Simulation summary

Nb2Mo2S7Se (Pm) / r2SCAN+D3(BJ) / lattice constant a: 5.678 Å / lattice constant b: 3.277 Å / lattice constant c: 12.26 Å
Y$_3$SbO$_7$ (Cmcm, #63), Sn dopant on a Sb site, sublattice concentration 1/4 / r²SCAN / lattice constant a: 7.408 Å / lattice constant b: 10.53 Å / lattice constant c: 7.468 Å / mean distance from the doped site to its 6 nearest neighbours: 2.051 Å / change in volume per atom: 0.257 %
Sn4S5Te3 (Pm) / r2SCAN+D3(BJ) / lattice constant a: 6.593 Å / lattice constant b: 3.828 Å / lattice constant c: 12.80 Å
L12 Sn$_3$U / GGA-PBEsol (remark: not the ground state) / lattice constant a: 4.542 Å / density: 10.53 g/cm³ / mean distance to the nearest neighbour: 3.212 Å / shortest distance between two atoms: 3.212 Å; vs experiment: a = 4.626 Å, density 10 g/cm³ (X-ray diffraction)
Sc3NiGa3Si2 (P31m) / r²SCAN / lattice constant a: 6.526 Å / lattice constant c: 3.951 Å
AlMoNbTi (P4mm, #99), Si dopant on an Al site, sublattice concentration 1/8 / r²SCAN / lattice constant a: 3.271 Å / lattice constant c: 6.092 Å / mean distance from the doped site to its 14 nearest neighbours: 2.964 Å / change in volume per atom: -0.676 %
Ba3Mg2As4 (C2/m) / r²SCAN / lattice constant a: 17.20 Å / lattice constant b: 4.578 Å / lattice constant c: 7.341 Å / density: 4.722 g/cm³ / mean distance to the nearest neighbour: 2.860 Å / β of the conventional cell: 112.3 °
InSr$_2$BaO (P4/mmm, #123) / r²SCAN / lattice constant a: 5.210 Å / lattice constant c: 5.507 Å